| Formula | Space group | Case | observed | Method | Remark | Result |
|---|---|---|---|---|---|---|
| Hf2Zr2Se4Te3S | - | sheet | - | r²SCAN | - | calculated band gap 0.30 eV |
| tungstenite (S2W) | P63/mmc | two-dimensional crystal, 1-layer slab | S2W (P63/mmc): optical gap 2.1 eV (monolayer) | HSE06@PBE | - | calculated band gap 2.35 eV |
| GaIn3P3Sb | R3m | neutral Sb-on-Ga antisite, supercell of 32 atoms | - | HSE06 | - | calculated largest eigenvalue gap in the neighborhood of the Fermi level 0.971 eV; calculated HOMO-LUMO gap 0.971 eV |
| Zr3Si2 | P4/mbm | (100) surface, 10.7 Å film | - | LDA | doubtful: it includes the strain energy of another functional's geometry | γ_surf 2.53 J/m2 |
| B12AsP | R3m | Si substituting for B (site 1 of 4), 1 in 48 | - | MACE-MPA-0+D3(BJ) (machine-learned potential) | - | ΔE_sub 2.19 eV |
| blue gold (AuIn2) | - | neutral native Au interstitial, supercell of 24 atoms | - | optB88-vdW | - | DOS near EF (about ±0.4 eV) 0.303 states/eV per atom |
| GeO8Ti3 | P2/m | - | - | PBE | - | calculated largest eigenvalue gap in the neighborhood of the Fermi level 1.600 eV; calculated HOMO-LUMO gap 1.600 eV |
| AgTi3 | Imm2 | - | - | LDA | - | DOS near EF (about ±0.4 eV) 1.415 states/eV per atom |
| (11-20) C2NbTa surface | P-6m2 | 7.6 Å thick film | - | PBE | - | DOS near EF (about ±0.2 eV) 0.381 states/eV per atom |
| Al2GaN4Sc | Pm | Mg at the Sc position, 1-in-4 substitution, +3% biaxial epitaxial strain on (010), i.e. {11-20} referred to the hexagonal parent cell | - | PBEsol | - | total spin magnetic moment of the cell 0.992 Bohr magnetons; largest atomic spin magnetic moment 0.241 Bohr magnetons |
| Ge2Si5C | I-4 | Mg substituting for Si (next to 4 Si), 1 in 20 | - | vdW-DF-cx | doubtful: a missing or small moment may come from starting with too little spin, or none | total spin magnetic moment of the cell 0.000 Bohr magnetons; largest atomic spin magnetic moment 0.000 Bohr magnetons |
| As2In3P | P3m1 | - | As2In3P (alloy, F-43m): band gap 0.7 eV (0 K, transmission edge and photoluminescence) | HSE06 | - | calculated band gap 0.48 eV |
| orthorhombic CrI2 | - | - | ordered moment 2.95 μB (for Cr, 8 K, time-of-flight neutron powder diffraction) | LDA | doubtful | largest atomic spin magnetic moment 4.085 Bohr magnetons |
| MnPtSb | F-43m | - | saturation moment per atom 1.36 μB (polycrystal, 100 K, magnetometry) | PBE | - | total magnetic moment per atom 1.34 μ_B/atom |
| InBPAs | P3m1 | - | - | PET-MAD-S 1.6 (machine-learned potential) | - | incompressibility 83 GPa |
| AgPd3 | I4/mmm | - | - | PBEsol | - | average volume per atom 15.0 Å^3/atom |